Simulation summary

rock-salt lithium chloride (space group #225) (under biaxial strain of -1% in the (001) plane) was studied in DFT-r2SCAN (remark: without LO-TO splitting), where its ω$_{max}$(Γ) equals 216 cm^-1. In experiments on LiCl (Fm-3m), the highest zone-centre phonon is 201 cm⁻¹ (film, far-infrared transmission).
Within r²SCAN+rVV10, palladium ditelluride (PdTe$_{2}$) (space group #164) is found to have an average DOS within approximately ±0.2 eV of the Fermi level of 0.470 states/eV per atom.
Within DFT-r2SCAN, SnSi5Ge6 (space group Pm) (+0.8% uniaxial strain along [100]) is found to have a length of lattice vector a of 6.963 Å, a cell length b of 3.977 Å, a unit-cell edge length c of 9.756 Å, a mass per unit volume of 4.271 g/cm³, an average distance from each atom to its closest neighbor of 2.413 Å and a shortest center-to-vertex distance in the Si coordination polyhedron of 2.369 Å.
Within DFT-PBE, Ga3AlSbAs3 (space group Cm) is found to have a mass per unit volume of 4.793 g/cm³, an average distance from each atom to its closest neighbor of 2.508 Å, a length of lattice vector a of 13.76 Å, a cell length b of 4.146 Å, a unit-cell edge length c of 7.186 Å and a β (conventional cell) of 99.99 °.
ZrHfCl$_{6}$ (space group #162) was studied in rev-vdW-DF2, where its mass per unit volume equals 3.868 g/cm³, its average distance from each atom to its closest neighbor equals 2.518 Å, its length of lattice vector a equals 6.318 Å, its unit-cell edge length c equals 5.991 Å and its ⟨d⟩ from the Hf site to its 6 NNs equals 2.513 Å.
Sc2AlGa2N5 (space group R3m) was studied in AM05, where its calculated bandgap energy equals 1.27 eV.
Within r²SCAN+rVV10, PbSiCSn (space group R3m) is found to have a mass per unit volume of 7.709 g/cm³, an average distance from each atom to its closest neighbor of 2.233 Å, a length of lattice vector a of 3.179 Å, a unit-cell edge length c of 27.02 Å and an average distance from the Pb site to the atoms in its nearest-neighbour shell of 2.817 Å.
Within DFT-r2SCAN, a freestanding sheet of Zr$_{2}$VWTe$_{8}$ (remark: not the ground state; doubtful) is found to have a largest on-site spin moment of 1.863 μ_B.
CdZnSe$_{2}$ (space group #156) was studied in DFT-PBEsol, where its mass per unit volume equals 5.511 g/cm³, its average distance from each atom to its closest neighbor equals 2.495 Å, its length of lattice vector a equals 4.132 Å, its unit-cell edge length c equals 6.842 Å and its ⟨d⟩ from the Se site to its 4 NNs equals 2.545 Å.
YAlN$_{2}$ (space group #156) was studied in revPBE, where its K$_{0}$ equals 128 GPa.
PdIn (space group #221) (at p = 10 GPa) was studied in rSCAN, where its average DOS within approximately ±0.2 eV of the Fermi level equals 0.293 states/eV per atom and its mean carrier speed at the Fermi energy equals 12.06 10⁵ m/s.
Within DFT (LDA), a freestanding sheet of germanium phosphide (GeP) (strained -0.5% along both in-plane axes) is found to have an electron effective mass of 0.25 m_e.